Calculated properties

Within PET-OMAD-S (machine-learned potential), ordered Sc0.75Al0.25N (C2/m) is found to have a cell volume per atom of 10.5 Å³/atom. Mg2Zn2SSeTe2 (Pm) was studied in PBEsol, where its cell volume per atom equals 26.3 Å³/atom. Experiment gives Rb2Sn2O3 (R-3m) a volume of 23.07 Å³/atom (diffraction). Within MACE-MPA-0 (machine-learned potential), Rb2Sn2O3 (R-3m) is found to have a cell volume per atom of 25.4 Å³/atom. Measurements on ZnS (P63mc) find a volume of 19.81 Å³/atom (diffraction). wurtzite ZnS (P63mc) was studied in PBE, where its cell volume per atom equals 20.2 Å³/atom. Within PBEsol, TiPdZn2 (P4/mmm) is found to have a cell volume per atom of 14.3 Å³/atom. Within PBE, ordered Hg0.5Zn0.5Se0.375S0.125Te0.5 (Pm) is found to have a cell volume per atom of 29.5 Å³/atom. Within PET-OMat-S+D3(BJ) (machine-learned potential), Mg3Zn3Te5Se (P31m) is found to have a cell volume per atom of 29.5 Å³/atom. GeSn2N4 (P2_1/m) was studied in PET-OMat-S (machine-learned potential), where its cell volume per atom equals 15.6 Å³/atom. Within SevenNet-0 (machine-learned potential), YScTaNbO8 (P2) is found to have a cell volume per atom of 12.7 Å³/atom. Within PET-OMat-S (machine-learned potential), Zr4PtPd3Si2Ge2 (Pm) is found to have a cell volume per atom of 17.0 Å³/atom. Na3Sc3Ag6AsP5 (P3) was studied in PET-MAD-S 1.6 (machine-learned potential), where its cell volume per atom equals 18.5 Å³/atom. Experiment gives GeHfO4 (I41/a) a volume of 10.34 Å³/atom (diffraction). Within PBE, GeHfO4 (P63mc) is found to have a cell volume per atom of 25.7 Å³/atom. NaCu4SO3 (P3m1) was studied in PBE, where its cell volume per atom equals 12.9 Å³/atom. TiSn3S8 (R-3m) was studied in PET-OMat-S (machine-learned potential), where its cell volume per atom equals 23.4 Å³/atom. Within PBEsol, Re2CrMoO12 (I4/mmm) is found to have a cell volume per atom of 12.8 Å³/atom. Experiment gives CdTe (F-43m) a volume of 34.01 Å³/atom (diffraction). Within PET-OMAD-S (machine-learned potential), zinc-blende CdTe (F-43m) is found to have a cell volume per atom of 34.3 Å³/atom. In the lab, HfSiS (P4/nmm) shows a volume of 16.52 Å³/atom (diffraction). HfSiS (P4/nmm) was studied in PET-OMat-S (machine-learned potential), where its cell volume per atom equals 16.7 Å³/atom. Experimentally, TiSi2 (Fddd) has a volume of 14.14 Å³/atom (diffraction). C54-titanium disilicide was studied in PET-MAD-S 1.6 (machine-learned potential), where its cell volume per atom equals 13.9 Å³/atom. Within PBEsol, ScGaO3 (R3c) is found to have a cell volume per atom of 10.6 Å³/atom. ordered Si0.625Ge0.375 (P-43m) was studied in MACE-MPA-0 (machine-learned potential), where its cell volume per atom equals 21.4 Å³/atom. Within PW91, Ti2AlSi2Ge (C2) is found to have a cell volume per atom of 15.3 Å³/atom. Hf3SSe5 (Cm) was studied in r²SCAN+D3(BJ), where its cell volume per atom equals 24.8 Å³/atom. Measurements on Ag2CO3 (P21/m) find a volume of 12.57 Å³/atom (diffraction). Ag2CO3 (P21/m) was studied in PBEsol, where its cell volume per atom equals 12.3 Å³/atom. Within PBE, MgCdZnTe3 (P3m1) is found to have a cell volume per atom of 33.4 Å³/atom.